According to PET-OMat-S (machine-learned potential), Zr2PdAl3 (R-3m, No. 166) (-1.5% uniaxial strain along [1-100]) has a volume per atom of 17.4 Å^3/atom.
At the hybrid DFT (HSE06) level, Ni3Au3Pd2 (C222, No. 21) shows a volume per atom of 15.0 Å^3/atom.
According to PET-OMat-S+D3(BJ) (machine-learned potential), AlB4N5 (R3m, No. 160) (-0.5% biaxial strain in the (0001) plane) has a volume per atom of 6.7 Å^3/atom.
According to DFT (PBEsol), β-cristobalite silica (I-42d, No. 122) has a volume per atom of 15.3 Å^3/atom. When SiO2 (P3221) is measured, the volume is 12.57 Å³/atom (diffraction).
At the r2SCAN+D3(BJ) level, Zr2SnS6 (C2/m, No. 12) shows a volume per atom of 23.0 Å^3/atom.
According to PBE0, SnHg2ZnTe4 (R3m, No. 160) has a volume per atom of 36.1 Å^3/atom.
According to PET-OMat-S (machine-learned potential), BaNi2Cu3 (P6/mmm, No. 191) has a volume per atom of 16.1 Å^3/atom.
According to SevenNet-0+D3(BJ) (machine-learned potential), HfH2SeS (C2/m, No. 12) has a volume per atom of 16.8 Å^3/atom.
According to rMS-RPBEl, V2CuAl (P4/mmm, No. 123) has a volume per atom of 13.2 Å^3/atom.
According to mBEEF, ordered Cd0.5Zn0.5S0.5Se0.5 (P-6m2, No. 187) has a volume per atom of 20.0 Å^3/atom.
According to DFT (r2SCAN), InGaAlN3 (P3m1, No. 156) has a volume per atom of 12.4 Å^3/atom.
At the DFT (r2SCAN) level, Ba2CaZn (Cmm2, No. 35) shows a volume per atom of 43.2 Å^3/atom.
At the DFT (LDA) level, Na3HF2 (Immm, No. 71) (+0.8% uniaxial strain along [001]) shows a volume per atom of 11.9 Å^3/atom.
According to HSE12s, Sc3Pd (Immm, No. 71) has a volume per atom of 21.6 Å^3/atom.
According to r2SCAN+D3(BJ)-ATM, CuCd2GaTe4 (I-42m) has a volume per atom of 30.7 Å^3/atom.
At the DFT (r2SCAN) level, Sr2La2O2S3 (C2/m, No. 12) shows a volume per atom of 25.3 Å^3/atom.
At the MS-B86bl level, TaInO2 (R-3m, No. 166) shows a volume per atom of 15.0 Å^3/atom.
At the r2SCAN+D4 level, TeSe2 (C2/m, No. 12) shows a volume per atom of 28.5 Å^3/atom.
At the BEEF-vdW level, HfSe2I2 (C2/m) shows a volume per atom of 35.5 Å^3/atom.
According to GFN1-xTB (tight binding), ordered W0.5Mo0.5SeS (P1, No. 1) (remark: doubtful: it relaxed to a cell whose proportions differ from the given one's by over 8%) has a volume per atom of 18.1 Å^3/atom.
According to CHGNet 0.3.0 (machine-learned potential), ordered In0.5Ga0.5P0.5As0.5 (R3m, No. 160) (-4.5% biaxial strain in the (0001) plane) has a volume per atom of 23.9 Å^3/atom.
At the r2SCAN+D3(BJ) level, ordered Zr0.5Ti0.5Br4 (P2, No. 3) shows a volume per atom of 31.1 Å^3/atom.
According to DFT (LDA), silicon dichloride (SiCl2) (Pnma, No. 62) has a volume per atom of 24.9 Å^3/atom. In experiments on SiCl2 (C2/c), the volume is 30.35 Å³/atom (293 K, diffraction).
According to DFT (PBEsol), Hf3V2In (Cmmm) has a volume per atom of 18.6 Å^3/atom.